Computed values

| crystal | symmetry | system | theory | remark | result | measured |
|---|---|---|---|---|---|---|
| Tl₂TeO₄ | I4/mmm, no. 139 | - | DFT-PBEsol | - | lowest optical phonon at the zone centre (negative if imaginary) 33.62 cm⁻¹; mean electronic relative permittivity 6.425; long-wavelength refractive index (mean over directions) 2.535 | - |
| ordered Sn₀.₅Si₀.₅Sb₀.₂₅P₀.₂₅As₀.₅ | C2, no. 5 | - | hybrid DFT (HSE06) | - | density of states within about 0.2 eV of the Fermi level 0.080 states/eV per atom | - |
| ordered Ga₀.₅Al₀.₅P₀.₅As₀.₅ | P3m1, no. 156 | - | DFT-PBEsol | doubtful | static dielectric constant 12.5 | - |
| Ca₂CuO₃ | Immm, no. 71 | - | DFT-PBEsol | - | density of states within about 0.2 eV of the Fermi level 0.117 states/eV per atom | - |
| SrMg₂Au₂Al₂ | R3̄m, no. 166 | - | PET-MAD-S 1.6 (machine-learned potential) | - | lowest optical phonon at the zone centre (negative if imaginary) 50.14 cm⁻¹ | - |
| Fe₇Pd | Pmmm, no. 47 | - | DFT-PBEsol | - | lowest optical phonon at the zone centre (negative if imaginary) 87.17 cm⁻¹ | - |
| MnPt₄Ni₄ | I4/mmm, no. 139 | - | DFT-PBEsol | - | density of states within about 0.2 eV of the Fermi level 1.194 states/eV per atom; spin polarisation near the Fermi level -27.40 %; largest spin moment on one atom 3.221 μB | - |
| SrTaCl₇ | P2₁/m, no. 11 | - | DFT (r2SCAN) | - | density 3.744 g/cm³; mean distance to the nearest neighbour 2.494 Å; lattice constant a 6.076 Å; lattice constant b 9.467 Å; lattice constant c 8.014 Å; β of the conventional cell 96.12 ° | - |
| ordered Si₀.₅Ge₀.₂₅Sn₀.₂₅ | Pmm2, no. 25 | ε_biax = +3% in the (001) plane | GFN1-xTB (tight binding) | - | energy relative to the unstrained cell 11.65 meV/atom; mean in-plane stress, positive in tension 2.519 GPa | - |
| MnAl₂ | P4/mmm, no. 123 | - | DFT (r2SCAN) | doubtful | bulk modulus 90 GPa | - |
| Ba₂SrZr₃O₉ | Pmm2, no. 25 | - | DFT-PBEsol | doubtful | hole mass (harmonic mean over directions) 1.387 m_e | - |
| TeAs₂ | P3̄m1, no. 164 | pressurized to 1 GPa | r²SCAN+D3(BJ) | - | change in volume -2.374 % | - |
| Hf₆NiGa₂ | P6̄2m, no. 189 | -1.5% [0001] uniaxial strain | DFT (r2SCAN) | - | lattice constant a 7.726 Å; lattice constant c 3.294 Å; density 12.37 g/cm³; mean distance to the nearest neighbour 2.734 Å; shortest distance from Hf to its first shell of neighbours 2.558 Å; longest distance from Hf to its first shell of neighbours 3.294 Å | - |
| HfOS | P2₁3, no. 198 | -1.5% [001] uniaxial strain | DFT (r2SCAN) | without LO-TO splitting | highest zone-center phonon frequency 606 cm-1 | - |
| AgCu₂PTe₄ | Aem2, no. 39 | - | DFT-PBEsol | doubtful: it relaxed to a cell whose proportions differ from the given one's by over 8% | formation energy 0.08 eV/atom | - |
| Ag₂ZnSiSSe₃ | Cm, no. 8 | ε_biax = +1.2% in the (001) plane | DFT (r2SCAN) | - | lattice constant a 10.96 Å; lattice constant b 8.339 Å; lattice constant c 8.256 Å; density 5.088 g/cm³; mean distance to the nearest neighbour 2.337 Å; shortest distance from Se to its first shell of neighbours 2.243 Å | - |
| CoGe2F6 | P-1 | on the lattice of CrGe2F6 | rev-vdW-DF2 | - | largest spin moment on one atom 2.681 μB | - |
| MnGe₂ | I4/mmm, no. 139 | - | MS-B86bl | - | net magnetic moment 0.33 μB/atom | - |
| CsRb₂MnO₄ | I4̄, no. 82 | in the CsRb₂ReO₄ lattice | PBEsol+SOC | - | largest spin moment on one atom 1.574 μB; largest orbital moment on one atom, in size 0.032 μB | - |
| VHf2SeS5 | Cm | at 1 GPa | DFT (LDA) | - | net magnetic moment 0.11 μB/atom | - |
| Li₂HfF₆ | P3̄1m, no. 162 | pressurized to 6 GPa | r²SCAN+SOC | - | volume 10.1 Å³/atom | Li2HfF6 (P-31m) at ambient pressure: volume = 11.06 Å³/atom (293 K, diffraction) |
| Sr₂P₂O₅ | Immm, no. 71 | - | DFT (r2SCAN) | - | formation energy -2.07 eV/atom | - |
| V₅S₆ | P3̄1c, no. 163 | - | PET-OMat-S (machine-learned potential) | - | lowest optical phonon at the zone centre (negative if imaginary) -74.87 cm⁻¹ | - |
| In₄Ga₂P₅As | P3m1, no. 156 | - | SevenNet-0+D3(BJ) (machine-learned potential) | - | formation energy -0.21 eV/atom | - |
| Cu₂Bi | P6₃/mmc, no. 194 | - | PET-OMAD-S (machine-learned potential) | - | volume 17.2 Å³/atom | - |
| ordered ScHf₀.₅Zr₀.₅Rh₆ | I4/mmm, no. 139 | - | DFT (r2SCAN) | - | lattice constant a 7.828 Å; lattice constant c 7.825 Å; density 11.04 g/cm³; mean distance to the nearest neighbour 2.756 Å | - |
| SrRuTeO6 | P312 | - | DFT-PBEsol | - | lowest optical phonon at the zone centre (negative if imaginary) 124.4 cm⁻¹ | - |
| ordered Sn₀.₅Si₆.₅Pb | P4̄2m, no. 111 | - | DFT-PBEsol | - | volume 22.8 Å³/atom | - |
| Cu₆BiSbSe₈ | Amm2, no. 38 | ε_biax = +3.6% in the (001) plane | DFT-PBEsol | - | calculated band gap 0.00 eV | - |
| gamma-Ti₃O₅ | C2/c, no. 15 | - | DFT (r2SCAN) | - | lattice constant a 10.10 Å; lattice constant b 5.040 Å; lattice constant c 7.211 Å; density 4.368 g/cm³; mean distance to the nearest neighbour 1.946 Å; β of the conventional cell 112.2 ° | a = 10.115, b = 5.074, c = 7.182 Å (on the paper's own axes), density = 4.35 g/cm³ (γ, monoclinic, X-ray density) |
| PbZrO₃ | R3̄, no. 148 | - | DFT (r2SCAN) | - | density 6.672 g/cm³; mean distance to the nearest neighbour 2.134 Å; lattice constant a 5.561 Å | PbZrO3 (Pbam): density = 8.3 g/cm³ |
| Ag4Au4Al | Cm | -1% biaxial strain in the (001) plane | EAM (force field) | - | volume 16.7 Å³/atom | - |